Ti3MoSn2B4 (space group P-6m2) | PBE | D_calc 6.69 g/cm^3 | E_hull (compound itself excluded from the hull) 78 meV per atom | cohesive energy of the solid 6.00 eV per atom | D(E_F) 0.45 per eV per atom
Mn2FeF6 (space group C2/m) | r2SCAN+U | D_calc 4.14 g/cm^3 | E_hull (compound itself excluded from the hull) 46 meV per atom
gadolinium tetraboride (space group P4/mbm) | r2SCAN | net magnetization 0.0 Bohr magnetons per atom
(C2H3N)(CNI) (space group R3m) | r2SCAN+D4 | D_calc 2.21 g/cm^3 | E_hull (compound itself excluded from the hull) 456 meV per atom
La6Co13Sb (space group I4/mcm) | r2SCAN | volume 19 Å^3/atom
Ti3Fe4Al (space group I4/mmm) | r2SCAN | net magnetization 0.0 Bohr magnetons per atom
PbSn2Br2F4 (space group C2/m) | r2SCAN+rVV10 | D_calc 5.88 g/cm^3 | cohesive energy of the solid 3.81 eV per atom
iron vanadate (space group P3121) | r2SCAN | volume 16 Å^3/atom [measured: FeVO4 (Cmcm): volume = 11.86 Å³/atom (diffraction)]